DFT results

Q: What does MACE-MPA-0+D3(BJ) (machine-learned potential) give for tetragonal Rb₂S (P4₂/mnm)?
A: The volume is 46.3 Å³ per atom.
Measurements on Rb2S (Fm-3m) find a volume of 37.31 Å³/atom (diffraction).

Task: estimate the LDA result for orthorhombic LaZn₂GaGe (Imm2).
Answer: volume 18.6 Å³ per atom

Q: What does HSE06 give for trigonal Ni₂Zn₂Ge (P3̄m1)?
A: The volume is 13.6 Å³ per atom.

Q: What does rVV10 give for monoclinic PdTeO₃ (P2₁/m) (+0.5% biaxial strain in the (001) plane)?
A: The volume is 15.7 Å³ per atom.

Task: estimate the r²SCAN result for rhombohedral Ba₃GeS₂O₃ (R3m).
Answer: volume 24.3 Å³ per atom

Task: estimate the PBEsol result for orthorhombic Sc₃Ru₂Cu (Cmmm).
Answer: volume 16.0 Å³ per atom

Task: estimate the r2SCAN+D3(BJ) result for antiperovskite Sc₃InN (Pm3̄m) (-1% uniaxial strain along [111]).
Answer: volume 17.3 Å³ per atom
Measurements on unstrained Sc3InN (Pm-3m) find a volume of 17.60 Å³/atom (diffraction).

Task: estimate the PBEsol result for D019 Fe3Sn (P63/mmc).
Answer: volume 13.2 Å³ per atom
As measured, it has a volume of 13.98 Å³/atom (diffraction).

Task: estimate the PBEsol+U result for monoclinic K₂CuF₂Br₂ (C2/m).
Answer: volume 21.7 Å³ per atom

Task: estimate the r²SCAN result for monoclinic Ga₂S₃ (Cc) (-1.5% uniaxial strain along [010]).
Answer: volume 21.8 Å³ per atom
Measurements on unstrained Ga2S3 (Cc) find a volume of 21.34 Å³/atom (294 K, diffraction).

Task: estimate the rVV10 result for tetragonal SrC₂ (P4₂/mnm).
Answer: volume 20.5 Å³ per atom
Experiment gives SrC2 (I4/mmm) a volume of 19.09 Å³/atom (diffraction).

Task: estimate the PBEsol result for tetragonal MgHgSn₂As₄ (I4̄).
Answer: volume 27.8 Å³ per atom

Q: What does r2SCAN+D3(BJ) give for hexagonal WSi2 (P6222) (+2% biaxial strain in the (10-10) plane)?
A: The volume is 13.6 Å³ per atom.
In the lab, unstrained WSi2 (I4/mmm) shows a volume of 13.48 Å³/atom (diffraction).

Q: What does PBEsol give for rhombohedral BiScF₆ (R3̄)?
A: The volume is 19.0 Å³ per atom.

Task: estimate the r²SCAN result for Al4P3As (P-4m2) (+1% biaxial strain in the (001) plane).
Answer: volume 21.3 Å³ per atom

Q: What does BEEF-vdW give for TaFe2Rh (I4/mmm)?
A: The volume is 14.1 Å³ per atom.

Task: estimate the rMS-RPBEl result for hexagonal MoN (P6₃/mmc) (-1.2% biaxial strain in the (10-10) plane).
Answer: volume 9.9 Å³ per atom
Experimentally, unstrained MoN (P63mc) has a volume of 10.01 Å³/atom (diffraction).

Q: What does r²SCAN give for tetragonal HfZrO₄ (P4̄2₁m)?
A: The volume is 12.7 Å³ per atom.

Task: estimate the HSE06 result for tetragonal Ti₄RuPd (P4/mmm).
Answer: volume 15.4 Å³ per atom

Q: What does r2SCAN+D3(BJ) give for tetragonal MgCdTe₂ (P4̄m2)?
A: The volume is 33.8 Å³ per atom.

Q: What does HSEsol give for Si3CGe2 (I-4m2)?
A: The volume is 16.8 Å³ per atom.

Q: What does PBEsol give for tetragonal Cu₂In (P4/nmm)?
A: The volume is 15.2 Å³ per atom.

Task: estimate the MACE-MPA-0 (machine-learned potential) result for monoclinic InGa₂BSb₄ (Pm) (+2% biaxial strain in the (001) plane).
Answer: volume 29.1 Å³ per atom

Q: What does HSE06 give for tetragonal Ti₂VCu (P4₂/mmc)?
A: The volume is 14.4 Å³ per atom.